{"formula": "Fe3MnAs8", "sg": "P2/m", "xc": "r2SCAN", "bulk modulus K [GPa]": 109}
{"formula": "Ti2Y2Ge2N", "sg": "I4/mmm", "xc": "r2SCAN", "formation energy [eV per atom]": -1.24}
{"formula": "ThAlY2N4H", "sg": "I4/mcm", "xc": "r2SCAN", "magnetic moment [μ_B/atom]": 0.00}
{"formula": "Zn3BeS4", "sg": "I-42m", "xc": "HSE06", "theoretical VBM–CBM gap [eV]": 4.06}
{"formula": "c-Zr3N4", "sg": "I-43d", "xc": "r2SCAN", "bulk modulus K [GPa]": 194, "lab value": "bulk modulus 217 GPa (give or take 20, corrected for porosity, by picosecond laser ultrasonics, on a porous, oxygen-bearing polycrystal)"}
{"formula": "SnMgS3", "sg": "Cmc21", "xc": "HSE06", "theoretical VBM–CBM gap [eV]": 2.53}
{"formula": "Rh6GeAs3", "sg": "P-6m2", "xc": "PBEsol", "density ρ [g/cm³]": 9.44, "E_compound − E_competing phases [meV/atom]": 51, "density of states at the Fermi energy [per eV per atom]": 0.39}
{"formula": "Y5Ge4Se14", "sg": "P-1", "xc": "r2SCAN+rVV10", "bulk modulus K [GPa]": 29}
{"formula": "In2Hf3B4", "sg": "C2/m", "xc": "r2SCAN", "volume per atom [Å³ per atom]": 14.0}
{"formula": "BeNaAsO4 (112) surface", "sg": "I-4", "xc": "r2SCAN", "surface formation energy [J/m^2]": 0.87}
{"formula": "WSeS", "sg": "Pnnm", "xc": "r2SCAN", "magnetic moment [μ_B/atom]": 0.00}
{"formula": "InZn5Cd4MgLiS12 (001) surface", "sg": "P2/m", "case": "against: water", "xc": "band alignment in DD-RSH-CAM (as a correction to r2SCAN+rVV10)", "DD-RSH-CAM driving force for photocatalytic hydrogen evolution at pH 7 [eV]": -0.45, "energy of the water oxidation level at pH 7 relative to the DD-RSH-CAM valence band maximum [eV]": 2.59, "lower of the DD-RSH-CAM driving forces for HER and OER at pH 7 [eV]": -0.45}
{"formula": "Ba2MgCrO6", "sg": "Fm-3m", "xc": "r2SCAN+U", "shear modulus [GPa]": 82, "modulus of elasticity [GPa]": 206}
{"formula": "CuPt2Mn", "sg": "P4/mmm", "xc": "r2SCAN", "density ρ [g/cm³]": 14.98, "E_compound − E_competing phases [meV/atom]": -10, "E_coh [eV per atom]": 5.11, "density of states at the Fermi energy [per eV per atom]": 0.36}
{"formula": "Mo2N (10-10) surface", "sg": "P63/mmc", "xc": "r2SCAN", "surface formation energy [J/m^2]": 2.68}
{"formula": "B2CS", "sg": "I-42d", "case": "Be_B defect", "xc": "a hydrogen-like model (on r2SCAN's band mass)", "remark": "a hydrogen-like estimate", "min(ET − EV, EC − ET) for the deepest defect level [eV]": 0.07, "acceptor level above the VBM [eV]": 0.07}
{"formula": "Zr2HfMgN4", "sg": "P42/mmc", "xc": "r2SCAN", "formation energy [eV per atom]": -1.82}
{"formula": "AlLaCaSi", "sg": "Amm2", "xc": "PBEsol", "formation energy [eV per atom]": -0.51}
{"formula": "Ta2Ti5Si2N10 (0001) surface", "sg": "P-3m1", "xc": "PBEsol", "work function φ [eV]": 5.37}
{"formula": "AlRu2GeSi", "sg": "P4/mmm", "xc": "r2SCAN", "volume per atom [Å³ per atom]": 14.4}
{"formula": "ZnCu2SiSe4", "sg": "I-4", "xc": "HSE06", "theoretical minimum direct band gap [eV]": 1.96, "theoretical band gap including spin-orbit coupling [eV]": 1.90, "density ρ [g/cm³]": 5.17, "E_compound − E_competing phases [meV/atom]": -18, "lab value": "ZnCu2SiSe4 (orthorhombic, Pmn21): density 5.25 g/cm³ (calculated from lattice parameters); ZnCu2SiSe4 (wurtz-stannite, Pmn21): smallest direct gap 2.35 eV (300 K), band gap 2.2 eV (indirect, E parallel to c, extrapolated to 0 K)"}
{"formula": "InAgGeS4 (100) surface", "sg": "Pnma", "xc": "r2SCAN", "surface formation energy [J/m^2]": 0.32}
{"formula": "Y7H2O7F5", "sg": "P-1", "xc": "HSE06", "theoretical minimum direct band gap [eV]": 5.18}
{"formula": "SnPt6Hf (001) surface", "sg": "P4/mmm", "xc": "r2SCAN", "meta-GGA (r2SCAN) adsorption energy for *H [eV]": -0.72, "ΔE_OH* (r2SCAN) [eV]": -0.07, "E_ads(H) − E_ads(OH) (r²SCAN) [eV]": -0.65}